Simulation summary

FrLi3S2 [P-3m1] | HSE06 | calculated smallest direct gap 3.723 eV
CdHgS₂ [I4̄2d], (100) in-plane biaxial strain of +1% | PBEsol (remark: without LO-TO splitting) | highest phonon wavenumber at q = 0 (without LO–TO splitting) 283 1/cm
Ba₂CuO₃ [Immm], +1% [001] uniaxial strain, lateral dimensions fixed | HSE06 | calculated E_g 0.00 eV
K₂SrSnTe₄ [I4̄2m] | PBEsol | atomic volume 35.0 Å³ per atom
Ca₈Cu₃Ag [P422] | PBEsol | elastic stiffness coefficient c44 11.58 GPa | polycrystalline Poisson's ratio ν (Hill average) 0.306 | polycrystalline longitudinal elastic wave velocity v_l 4.075 km s⁻¹ | isotropic aggregate V_S 2.153 km s⁻¹ | Θ_D (elastic) 236.1 K
Hf2VC [P63/mmc] | PBEsol | net magnetic moment μ 0.25 μ_B/atom
GaAl₂BAs₄ [R3m] | HSE12 | calculated E_g 1.11 eV
TaGeAs [I4mm] | TM | atomic volume 16.0 Å³ per atom
Nb₂Pt₃ [I4/mmm] | PET-OMat-S (machine-learned potential) | enthalpy of formation -0.55 eV per atom
La2O3 [R-3c] | PET-MAD-S 1.6 (machine-learned potential) | lattice thermal conductivity at 300 K, averaged over x, y and z 6.089 W m⁻¹ K⁻¹ | κ_L perpendicular to c at 300 K 6.607 W m⁻¹ K⁻¹ | lattice contribution to the c-axis thermal conductivity at 300 K 5.054 W m⁻¹ K⁻¹ | average lattice thermal conductivity of the isotopically pure crystal at 300 K 6.090 W m⁻¹ K⁻¹
Cd₄HgSSe₄ [R3m] | r2SCAN | atomic volume 28.3 Å³ per atom
silicon diselenide [I4/mcm] | RPA@r2SCAN | enthalpy of formation -0.50 eV per atom; vs experimental value: SiSe2 (Ibam): formation enthalpy = -180 kJ/mol (298 K, thermochemical tables)
Mo₃IrRuAl₃ [P3m1] | PBEsol | ρ(300 K) 48.5 uOhm cm
magnesium germanium nitride [R3̄m] | PBEsol+D3 | calculated E_g 2.38 eV; vs experimental value: MgGeN2 (Pna21): band gap = 4.28 eV (film, optical transmittance)
SrBi₂SnO₆ [R3], under 4 GPa | PET-MAD-S 1.6 (machine-learned potential) | atomic volume 14.9 Å³ per atom
TiSi₄C₅ [I4̄] | BLYP | average electron effective mass 1.15 m_0